DFT results

| Compound | Space group | Case | Functional | Remark | Result | measured |
|---|---|---|---|---|---|---|
| AgAl3 | Pm-3m | - | optB88-vdW | without LO-TO splitting | highest zone-center phonon frequency 252 cm-1 | - |
| ordered Hf0.5Ti0.5S2 | Pc | - | SCAN | - | mean electron effective mass 0.92 m_e | - |
| ordered Ge0.25Si0.75O2 | P321 | - | MACE-MPA-0 (machine-learned potential) | - | energy relative to the P3 order -0.047 meV/atom | - |
| Hf3Nb5C2N6 | Amm2 | +2% biaxial strain in the (001) plane | LAK | - | density of states within about 0.4 eV of the Fermi level 0.316 states/eV per atom | - |
| Pt2CuHg | Fm-3m | - | PET-MAD-S 1.6 (machine-learned potential) | - | elastic constant C11 163.3 GPa; elastic constant C12 188.1 GPa; elastic constant C44 50.47 GPa | - |
| RbC8 | P6/mmm | +2% biaxial strain in the (0001) plane, other dimensions held | r²SCAN+D4 | - | density of states within about 0.2 eV of the Fermi level 0.227 states/eV per atom | - |
| zincblende BeSe | F-43m | -3.6% uniaxial strain along [111] | PET-MAD-S 1.6+D3(BJ) (machine-learned potential) | - | energy relative to the unstrained cell 11.87 meV/atom; uniaxial stress, positive in tension -6.319 GPa | - |
| InVO4 | I41/amd | - | DFT-LDA | - | computed band gap 2.5 eV | - |
| Ga2Al3P3As2 | R3m | -1.5% biaxial strain in the (0001) plane | GGA-PBE | - | lattice constant a 3.899 Å; lattice constant c 48.84 Å; density 3.589 g/cm³; mean distance to the nearest neighbour 2.396 Å; shortest distance from Ga to its first shell of neighbours 2.384 Å; longest distance from Ga to its first shell of neighbours 2.480 Å | - |
| Ga2Se2Te | - | ultrathin sheet, on the lattice of Sb2Se2Te | DFT-LDA | doubtful | work function 5.6 eV | - |
| rock-salt CsCl | Fm-3m | - | PET-MAD-S 1.6 (machine-learned potential) | - | volume 43 Å³/atom | volume 43.24 Å³/atom (diffraction) |
| CdV2SnO6 | R3 | - | PET-OMat-S (machine-learned potential) | without LO-TO splitting | highest zone-center phonon frequency 589 cm-1 | - |
| CsRbBa2I6 | P4/mmm | at 2 GPa | HSE06@PBE | - | computed smallest direct gap 4.445 eV | - |
| Li2TaNbO6 | R3 | +1.5% biaxial strain in the (0001) plane | GGA-PBE | - | volume 12 Å³/atom | - |
| Nb3Ru3SnGeSi2 | Pm | - | r²SCAN | - | formation energy -0.3 eV/atom | - |
| Ti3C2 MXene | P63/mmc | - | AM05 | - | density of states within about 0.2 eV of the Fermi level 0.359 states/eV per atom | - |
| Cs2MoNaF6 | Fm-3m | -1.2% biaxial strain in the (111) plane | HSE06@PBE | - | largest spin moment on one atom 2.458 μB | - |
| zinc-blende InSb | F-43m | +2.4% uniaxial strain along [111], other dimensions held | GGA-PBE | - | energy relative to the unstrained cell 4.474 meV/atom; uniaxial stress, positive in tension 1.628 GPa | - |
| GeAs2S2Te2 | Imm2 | at 2 GPa | r²SCAN | - | lattice constant a 5.372 Å; lattice constant b 5.641 Å; lattice constant c 11.14 Å; density 5.332 g/cm³; mean distance to the nearest neighbour 2.424 Å; shortest distance from Ge to its first shell of neighbours 2.227 Å | - |
| In5Bi3 | I4/mcm | +1.5% uniaxial strain along [110] | GGA-PBE | - | density of states within about 0.4 eV of the Fermi level 0.541 states/eV per atom; energy relative to the unstrained cell 0.554 meV/atom; uniaxial stress, positive in tension 0.374 GPa | - |
| Cu2ZnO4 | I41/amd | - | MACE-MPA-0 (machine-learned potential) | without LO-TO splitting | highest zone-center phonon frequency 615 cm-1 | - |
| TaTiRu2Rh2Co2 | Pmmm | +1.2% biaxial strain in the (001) plane | PET-OMAD-S (machine-learned potential) | - | volume 13 Å³/atom | - |
| Tl2TeCl6 | Fm-3m | - | GGA-PBE | - | computed band gap 2.2 eV | - |
| CdAl4O7 | C2/c | - | r²SCAN | - | computed smallest direct gap 3.771 eV | - |